{"compound": "RbMgTeI", "space_group": "P3m1", "method": "PET-OMAD-S (machine-learned potential)", "atomic volume [Å3/atom]": 39}
{"compound": "hexagonal NaBC", "space_group": "P63/mmc, No. 194", "system": "(0001) in-plane biaxial strain of -1.5%", "method": "TM", "atomic volume [Å3/atom]": 9}
{"compound": "cubic Ba2ZrNbO6", "space_group": "Fm-3m, No. 225", "method": "r2SCAN meta-GGA", "atomic volume [Å3/atom]": 14}
{"compound": "trigonal SiC", "space_group": "P3m1, No. 156", "system": "+1.5% [11-20] uniaxial strain", "method": "PET-OMAD-S (machine-learned potential)", "atomic volume [Å3/atom]": 10, "expt.": "unstrained SiC (24-layer polytype, R3m): volume 10.37 Å³/atom (diffraction)"}
{"compound": "orthorhombic Hf2TiZr6Ag3", "space_group": "Cmmm, No. 65", "method": "HSE06 hybrid DFT", "atomic volume [Å3/atom]": 21}
{"compound": "tetragonal Zr3Ni", "space_group": "P4/mmm, No. 123", "method": "OFR2", "atomic volume [Å3/atom]": 19}
{"compound": "Ca2CdO3", "space_group": "Immm", "method": "vdW-DF-cx", "atomic volume [Å3/atom]": 13}
{"compound": "monoclinic Ti2SSe3", "space_group": "Pm, No. 6", "method": "r²SCAN+D3(BJ)", "atomic volume [Å3/atom]": 21}
{"compound": "chalcopyrite CuGaS2", "space_group": "I-42d, No. 122", "method": "DFT-LDA", "atomic volume [Å3/atom]": 18, "expt.": "volume 18.72 Å³/atom (diffraction)"}
{"compound": "monoclinic Sn2SiGe3", "space_group": "Cm, No. 8", "method": "GGA-PBEsol", "atomic volume [Å3/atom]": 26}
{"compound": "rhombohedral Ir4P4Te3S", "space_group": "R3, No. 146", "system": "(0001) in-plane biaxial strain of -3%", "method": "r2SCAN meta-GGA", "atomic volume [Å3/atom]": 17}
{"compound": "tetragonal Pb2CuO4", "space_group": "I4/mmm, No. 139", "method": "MACE-MPA-0 (machine-learned potential)", "atomic volume [Å3/atom]": 14}